First-principles data

KSbSe2 (P-1) / RPBE / average volume per atom: 38.2 Å³ per atom; vs experiment: volume = 30.48 Å³/atom (diffraction)
Mn3Sn (P63/mmc) / HSEsol / average volume per atom: 17.6 Å³ per atom; vs experiment: volume = 15.77 Å³/atom (diffraction)
Nb2Rb3AsSe11 (Cc) / AM05 / average volume per atom: 30.6 Å³ per atom; vs experiment: volume = 29.12 Å³/atom (diffraction)
jamesonite (FePb4Sb6S14) / rVV10 / average volume per atom: 24.5 Å³ per atom; vs experiment: volume = 24.27 Å³/atom (296 K, diffraction)
hexagonal Laves phase Fe2Sc (P63/mmc) / vdW-DF3-opt2 / average volume per atom: 13.5 Å³ per atom; vs experiment: Fe2Sc (Fd-3m): volume = 14.53 Å³/atom (diffraction)
Tl3AsS4 (Pnma) / revTPSS / average volume per atom: 27.7 Å³ per atom; vs experiment: volume = 27.39 Å³/atom (diffraction)
marcasite-type OsP2 (Pnnm) / AM05 / average volume per atom: 14.4 Å³ per atom; vs experiment: volume = 14.45 Å³/atom (120 K, diffraction)
TiCu2Rb2S4 (P42/mcm) / PBE+D3 / average volume per atom: 22.3 Å³ per atom; vs experiment: volume = 22.95 Å³/atom (153 K, diffraction)
Ba2GdInSe5 (Cmc21) / B3LYP / average volume per atom: 32.5 Å³ per atom; vs experiment: volume = 29.57 Å³/atom (153 K, diffraction)
CsOs2O6 (Fd-3m) / revTPSS / average volume per atom: 14.8 Å³ per atom
In2SrAs2 (P63/mmc) / AM05 / average volume per atom: 28.0 Å³ per atom
BiTeI (P3m1) / r²SCANh / average volume per atom: 40.2 Å³ per atom
diopside (CaMgSi2O6) (C2/c) / rVV10 / average volume per atom: 11.2 Å³ per atom; vs experiment: volume = 10.98 Å³/atom (diffraction)
inverse spinel magnesium indium sulfide (Imma) / r²SCAN+rVV10 / average volume per atom: 22.0 Å³ per atom; vs experiment: MgIn2S4 (Fd-3m): volume = 21.80 Å³/atom (diffraction)
AlLiSi2O6 (C2/c) / BEEF-vdW / average volume per atom: 10.1 Å³ per atom; vs experiment: volume = 9.71 Å³/atom (54 K, diffraction)
monoclinic silver telluride / revPBE / average volume per atom: 24.3 Å³ per atom; vs experiment: volume = 22.58 Å³/atom (295 K, diffraction)
Au2Sc (I4/mmm) / PBE0 / average volume per atom: 18.3 Å³ per atom
PtSe2 (P-3m1) / r²SCAN0 (remark: it relaxed far from the starting structure) / average volume per atom: 23.6 Å³ per atom; vs experiment: volume = 20.18 Å³/atom (diffraction)
AgLaSb2 (P4/nmm) / optB86b-vdW / average volume per atom: 26.2 Å³ per atom
Co2FeSi (Fm-3m) / revPBE+D3 / average volume per atom: 10.7 Å³ per atom
scheelite-type strontium molybdate / r²SCAN / average volume per atom: 14.6 Å³ per atom; vs experiment: volume = 14.55 Å³/atom (diffraction)
cubic calcium titanate (Pm-3m) / LAK / average volume per atom: 11.6 Å³ per atom; vs experiment: CaTiO3 (Pnma): volume = 11.17 Å³/atom (diffraction)
rock-salt CsF (Fm-3m) / r²SCAN+D4 / average volume per atom: 26.9 Å³ per atom; vs experiment: volume = 27.11 Å³/atom (diffraction)
lithium iron phosphate (Pnma) / r²SCAN+D4 / average volume per atom: 10.2 Å³ per atom; vs experiment: volume = 10.41 Å³/atom (diffraction)